PBE+D3 gives In (indium) (I4/mmm, no. 139) (ε_[100] = -2.4%, uniaxial) an atomic volume of 26 Å3/atom. As measured, unstrained In (I4/mmm) has a volume of 25.49 Å³/atom (diffraction).
DFT (PBE) predicts that hexagonal tungsten carbide has an atomic volume of 11 Å3/atom. Experimentally, it has a volume of 10.38 Å³/atom (300 K, diffraction).
DFT (PBE) gives hcp Cd (P63/mmc) an atomic volume of 22 Å3/atom. Measurements on Cd (P63/mmc) find a volume of 21.59 Å³/atom (diffraction).
DFT (PBEsol) gives C2NbTi (P4/mmm, no. 123) an atomic volume of 10 Å3/atom.
DFT (PBEsol) predicts that cuprite dicopper oxide (at 5 GPa) has an atomic volume of 12 Å3/atom. Experimentally, Cu2O (Pn-3m) at ambient pressure has a volume of 12.97 Å³/atom (diffraction).
DFT (PBEsol) gives Al2NbTi (I-4m2, no. 119) an atomic volume of 16 Å3/atom.
PET-OMAD-S (machine-learned potential) predicts that ZnAlInSe4 (I-4) has an atomic volume of 25 Å3/atom.
PET-OMAD-S (machine-learned potential) predicts that AuCu3-type LaPd3 (biaxially strained by -1.2% in the (001) plane) has an atomic volume of 17 Å3/atom. In experiments on unstrained LaPd3 (Pm-3m), the volume is 18.98 Å³/atom (diffraction).
r2SCAN meta-GGA predicts that CsCl-type rhodium aluminide (ε_[111] = -0.5%, uniaxial) has an atomic volume of 13 Å3/atom.
DFT (PBEsol) gives A15 GeV3 (Pm-3n, no. 223) an atomic volume of 13 Å3/atom. In the lab, GeV3 (Pm-3n) shows a volume of 13.69 Å³/atom (diffraction).
DFT (PBE) gives 2H-silver aluminum oxide an atomic volume of 11 Å3/atom. Experimentally, it has a volume of 11.09 Å³/atom (diffraction).
PET-OMat-S (machine-learned potential) gives Al2GaN4P (I-42m, no. 121) an atomic volume of 11 Å3/atom.
DFT-LDA gives TiTaCN (P4/mmm) an atomic volume of 10 Å3/atom.
DFT-LDA gives alpha-KHF2 (I4/mcm) (at 8 GPa) an atomic volume of 10 Å3/atom. Measurements on KHF2 (I4/mcm) at ambient pressure find a volume of 13.68 Å³/atom (diffraction).
PET-OMAD-S (machine-learned potential) predicts that As3Ga4N (P-43m, no. 215) has an atomic volume of 19 Å3/atom.
WC predicts that cubic strontium fluoride (biaxially strained by +0.75% in the (110) plane) has an atomic volume of 16 Å3/atom. In the lab, unstrained SrF2 (Fm-3m) shows a volume of 16.26 Å³/atom (diffraction).
PET-OMat-S (machine-learned potential) gives L12 Pt3Zn (Pm-3m) an atomic volume of 15 Å3/atom. In experiments on it, the volume is 14.75 Å³/atom (diffraction).
r2SCAN meta-GGA predicts that Li (metallic lithium) (Im-3m, no. 229) (biaxially strained by -3% in the (001) plane) has an atomic volume of 21 Å3/atom. As measured, unstrained Li (Im-3m) has a volume of 21.61 Å³/atom (293 K, diffraction).
DFT (PBEsol) predicts that rhombohedral aluminium carbide (R-3m, no. 166) has an atomic volume of 11 Å3/atom. When it is measured, the volume is 11.42 Å³/atom (diffraction).
DFT-LDA gives rock-salt strontium sulphide an atomic volume of 26 Å3/atom. In experiments on SrS (Fm-3m), the volume is 27.14 Å³/atom (diffraction).
DFT (PBEsol) gives MgHgS2 (P-4m2) (+1% biaxial strain in the (001) plane) an atomic volume of 24 Å3/atom.
DFT (PBEsol) predicts that antifluorite potassium telluride (at 4.5 GPa) has an atomic volume of 36 Å3/atom. In the lab, K2Te (Fm-3m) at ambient pressure shows a volume of 45.15 Å³/atom (diffraction).
DFT (PBEsol) predicts that ScAg2Al (Fm-3m) has an atomic volume of 17 Å3/atom. Measurements on it find a volume of 17.68 Å³/atom (diffraction).
WC predicts that CdI2-type palladium ditelluride (ε_[11-20] = -1.5%, uniaxial) has an atomic volume of 24 Å3/atom. In the lab, unstrained PdTe2 (P-3m1) shows a volume of 23.90 Å³/atom (113 K, diffraction).
DFT-LDA predicts that Mg2Si (Fm-3m) (+1% biaxial strain in the (110) plane) has an atomic volume of 21 Å3/atom. When unstrained Mg2Si (Fm-3m) is measured, the volume is 21.22 Å³/atom (diffraction).
DFT (PBEsol) gives Be (beryllium) (P63/mmc, no. 194) (at 5 GPa) an atomic volume of 8 Å3/atom. In the lab, Be (P63/mmc) at ambient pressure shows a volume of 8.11 Å³/atom (diffraction).
DFT (PBE) predicts that MoNbNiW (F-43m, no. 216) has an atomic volume of 15 Å3/atom.
PET-OMAD-S (machine-learned potential) gives CdHgTe2 (P3m1) an atomic volume of 34 Å3/atom.
SevenNet-l3i5+D3(BJ) (machine-learned potential) gives tetragonal PbTiO3 (P4mm) (-2% biaxial strain in the (001) plane) an atomic volume of 13 Å3/atom. As measured, unstrained PbTiO3 (P4mm) has a volume of 12.68 Å³/atom (298 K, diffraction).
rev-vdW-DF2 predicts that Co2Si2Zr (I4/mmm, no. 139) has an atomic volume of 13 Å3/atom.
DFT-LDA predicts that ordered Mg0.5Zn0.5O (P-6m2, no. 187) has an atomic volume of 11 Å3/atom.
r2SCAN meta-GGA predicts that D022 vanadium trialuminide (I4/mmm, no. 139) (biaxially strained by +2% in the (001) plane) has an atomic volume of 15 Å3/atom.